Simulation summary

## HgPbSe in P4/nmm, tetragonal
HSE06 results
computed band gap: 0.00 eV

## SnHg3Se4 in I-42m, +2% uniaxial strain along [100], other dimensions held
r²SCAN results
computed band gap: 0.30 eV

## γ-gallium selenide in R3m, rhombohedral, at a pressure of 3 GPa
HSE06+D3 results
computed band gap: 1.58 eV
observed: GaSe (R3m) at ambient pressure: band gap 2.1 eV (Photoluminescence)

## MgY2Se4 in C2
r²SCAN results
computed band gap: 2.74 eV

## ordered Ba0.5Sr0.5ZrO3 in Amm2, orthorhombic
LDA results
computed band gap: 3.20 eV

## IrBiS in P213
DD-r2SCANH results
computed band gap: 1.24 eV

## Pd4In3 in R-3, +2.25% uniaxial strain along [1-100], other dimensions held
HSE12s results
computed band gap: 0.00 eV

## Mg4Sn3 in Immm, at 2 GPa
HISS results
computed band gap: 0.00 eV

## Fe2Ni3Pd3 in Pmmm, orthorhombic, (001) biaxial strain, ε = -3%
mBEEF results
computed band gap: 0.00 eV

## As6BiK3Se12 in P-3, trigonal
r2SCAN+rVV10 results
computed band gap: 1.81 eV

## ScNbO4 in P-4m2
PBEsol results
computed band gap: 1.85 eV
observed: ScNbO4 (monoclinic wolframite-type, P2/c): band gap 4.8 eV (powder, UV-vis diffuse reflectance)

## Ag2O4PbSi in I-4, tetragonal, at a pressure of 8 GPa
r²SCAN results
computed band gap: 1.70 eV

## Pb4Sc5 in C2/m, monoclinic
HSE06 results
computed band gap: 0.00 eV

## ordered AlP0.4As0.2Sb0.4 in Imm2, orthorhombic
HSE06 results
computed band gap: 1.51 eV

## CdPb4S3Se2 in I4/mmm
PBE0 results
computed band gap: 1.77 eV

## ordered Ga0.625Al0.375P0.625As0.375 in Pm, monoclinic
mTASK results
computed band gap: 1.36 eV

## B2Fe2Hf in I4/mmm, tetragonal, (001) biaxial strain, ε = -0.75%
PBEsol results
computed band gap: 0.00 eV

## MgGeP2 in Fdd2
GW (G0W0 from r2SCAN) results
computed band gap: 2.21 eV
observed: MgGeP2 (sphalerite, F-43m): band gap 2.0 eV

## Li2N2Ti in P-3m1, trigonal
PBEsol results
computed band gap: 0.86 eV

## Ca2PtRhSi2 in P2_1/m, monoclinic, (001) in-plane biaxial strain of +1.5%, no out-of-plane cell relaxation
AM05 results
computed band gap: 0.00 eV

## IrTe3Y4 in Cmmm, orthorhombic
PBEsol results
computed band gap: 0.00 eV

## C22H10Cl4N2 in P-1, at 3 GPa
r2SCAN+rVV10 results
computed band gap: 1.38 eV

## GeSiTi in P2/c, monoclinic, (010) in-plane biaxial strain of -4.5%, no out-of-plane cell relaxation
PBEsol results
computed band gap: 0.00 eV

## GeHf3Si2Zr3 in P-62m, hexagonal, (11-20) biaxial strain, ε = +1.5%
r2SCAN+SOC results
computed band gap: 0.00 eV